DFT results

HSE06 gives the calcium magnesium nitride Ca₂MgN₂ in C2/m, no. 12 (-1% biaxial strain parallel to (001)) a unit-cell edge length a of 11.36 Å, a unit-cell parameter b of 4.767 Å, a lattice parameter c of 7.423 Å, a crystallographic density Dx of 2.549 g/cc, a mean NN distance of 2.161 Å and a minimum first-shell distance around Ca of 2.313 Å.
PBEsol+DMFT predicts that Ru3WO8 in Immm has a maximum dynamically screened moment of a d shell in the paramagnetic state of 0.476 μ_B, a largest equal-time local magnetic moment of any d shell of 1.539 μ_B and a quasiparticle mass renormalisation of 1.532.
r²SCAN predicts that the Zr-Nb-Pd compound Zr₇NbPd₂ in Amm2, no. 38 has a density of states within about 0.4 eV of the Fermi energy of 1.093 states/eV per atom and a highest phonon frequency at q = 0 for the cell used in the calculation of 215.3 cm^-1.
r²SCAN+D3(BJ)+SOC gives La₄GePTe₂ in P2/m, no. 10 a density of states within about 0.4 eV of the Fermi energy of 0.321 states/eV per atom.
MS1 predicts that TiTaCo2Si2 in Amm2 (-3.6% biaxial strain in the (010) plane) has a density of states within about 0.2 eV of the Fermi energy of 0.770 states/eV per atom, a total energy per atom referenced to zero strain of 14.37 meV/atom and a ⟨σ∥⟩ (tension positive) of -4.043 GPa.
r²SCAN gives the cesium potassium gold antimonide Cs₃K₂AuSb₂ in R3̄m, no. 166 (+2.4% biaxial (0001) strain at constant perpendicular cell length) a mean NN distance of 3.343 Å, a minimum first-shell distance around K of 3.603 Å and a longest K–X distance (X = first-shell neighbor) of 3.946 Å.
r²SCAN gives the Mg-Pt-In compound MgPt₂In in Cmcm, no. 63 a unit-cell edge length a of 5.869 Å, a unit-cell parameter b of 9.622 Å, a lattice parameter c of 4.708 Å, a crystallographic density Dx of 13.22 g/cc and a mean NN distance of 2.760 Å.
BLYP gives Cs2AcLaTeS3 in Pm (remark: doubtful) an electron band mass of 0.66 m0.
r²SCAN predicts that ordered YFe₂Si₁.₅Ge₀.₅ in Amm2, no. 38 (+1.2% biaxial strain parallel to (001)) has a unit-cell edge length a of 5.678 Å, a unit-cell parameter b of 5.676 Å, a lattice parameter c of 9.433 Å, a crystallographic density Dx of 6.096 g/cc, a mean NN distance of 2.421 Å and a minimum first-shell distance around Si of 2.245 Å.
In experiments on Sb2O5 (phase not stated), the band gap is 3.0 eV (anodic passive film on the metal). PBEsol predicts that Sb₂O₅ in Fdd2, no. 43 (+1% biaxial strain parallel to (001)) has a theoretical energy gap of 1.19 eV.
PET-OMAD-S (machine-learned potential) predicts that the Mg-Nb-Pd compound MgNbPd₆ in P4/mmm, no. 123 has a heat of formation of -0.54 eV/atom.
PBEsol predicts that the calcium tantalum niobium oxide Ca₂TaNbO₇ in Cm, no. 8 has a heat of formation of -3.02 eV/atom.
LDA predicts that Al₂GaAsP₂ in I4̄m2, no. 119 has a V/N of 20.8 A^3/atom.
HSE06 gives Sc3Sn in P63/mmc (on the lattice of Ti3Sn) a density of states within about 0.2 eV of the Fermi energy of 1.132 states/eV per atom.
HSE03 predicts that the calcium aluminum oxide Ca₃AlO in Pm3̄m, no. 221 (uniaxially strained by -1% along [110]) has a density of states within about 0.2 eV of the Fermi energy of 0.540 states/eV per atom.
Experimentally, BaAg2SiS4 (I-42m) has a band gap of 2.32 eV (powder, diffuse reflectance). SCAN gives BaAg₂SiS₄ in I222, no. 23 a theoretical energy gap of 1.27 eV.
MACE-MPA-0 (machine-learned potential) gives the Ag-Ga-Zn compound AgGaZn₅ in P4/mmm, no. 123 a lowest zone-center optical phonon frequency (negative if imaginary) of 58.99 cm^-1.
SOGGA11 gives half-Heusler TiPtGe in F-43m a theoretical energy gap of 0.96 eV.
HSE06 gives the Ta-Mn-Ir-Rh compound Ta₂Mn₂Ir₃Rh in Fmmm, no. 69 (remark: doubtful: it relaxed to a cell whose proportions differ from the given one's by over 8%) a density of states within about 0.4 eV of the Fermi energy of 0.300 states/eV per atom, a DOS spin polarization near EF of -63.97 %, a highest phonon frequency at q = 0 for the cell used in the calculation of 255.6 cm^-1, a largest atomic spin magnetic moment of 4.127 μ_B and a mixing energy relative to TaMnIr₂ and TaMnRh₂ in the P4/mmm structure of -7.448 meV/atom.
PET-OMat-S (machine-learned potential) gives ordered Hg₀.₇₅Mg₀.₂₅S₀.₂₅Se₀.₇₅ in Pm, no. 6 a bulk modulus B of 44 GPa.
r²SCAN predicts that the lithium silver gallium sulfide LiAgGa₂S₄ in I4̄, no. 82 has an electron band mass of 0.26 m0.
r²SCAN predicts that the Ti-Nb compound TiNb₅ in Cmmm, no. 65 (external pressure of 10 GPa) has a unit-cell edge length a of 4.563 Å, a unit-cell parameter b of 13.68 Å, a lattice parameter c of 3.243 Å, a crystallographic density Dx of 8.403 g/cc, a mean NN distance of 2.778 Å and a minimum first-shell distance around Ti of 2.799 Å.
PBEsol gives Ca4BiS2Br in I4/mmm a heat of formation of -1.70 eV/atom.
r²SCAN gives the Mg-Zr-Ir-In compound MgZrIrIn in F4̄3m, no. 216 (uniaxially strained by +3% along [110]) a lowest zone-center optical phonon frequency (negative if imaginary) of 116.4 cm^-1, an average high-frequency dielectric constant of 19.00 and an orientationally averaged refractive index in the long-wavelength limit of 4.359.
LDA predicts that In₂S₂Se in Imm2, no. 44 has a heat of formation of -0.56 eV/atom.
MS0 predicts that BaTiAs₂O₈ in P3̄m1, no. 164 has a hole effective mass (harmonic mean over directions) of 1.845 m0.
PBEsol predicts that GaAl₃N₃P in Amm2, no. 38 (uniaxially strained by -0.5% along [010]) has a theoretical energy gap of 0.00 eV.
HSE12 predicts that WSTe in F4̄3m, no. 216 (same cell size and shape as SnSTe) has a theoretical energy gap of 0.00 eV.
PET-OMat-S (machine-learned potential) predicts that MgGa₂Se₂Te₂ in P1, no. 1 has a heat of formation of -0.63 eV/atom.
MACE-MPA-0 (machine-learned potential) gives the Ta-W compound TaW₆ in R3̄m, no. 166 a second-order elastic constant C44 of 154.0 GPa, a Voigt-Reuss-Hill Poisson ratio ν_VRH of 0.326, a polycrystalline longitudinal sound velocity of 5.394 km/s, a polycrystalline shear wave velocity of 2.743 km/s and a Debye temperature derived from elastic moduli of 360.9 K.
SevenNet-0 (machine-learned potential) gives Ca₂MgNSb in P4/mmm, no. 123 a heat of formation of -0.94 eV/atom.
HSE03 gives Y4Ti4Si3Ge in I4mm a V/N of 20.6 A^3/atom.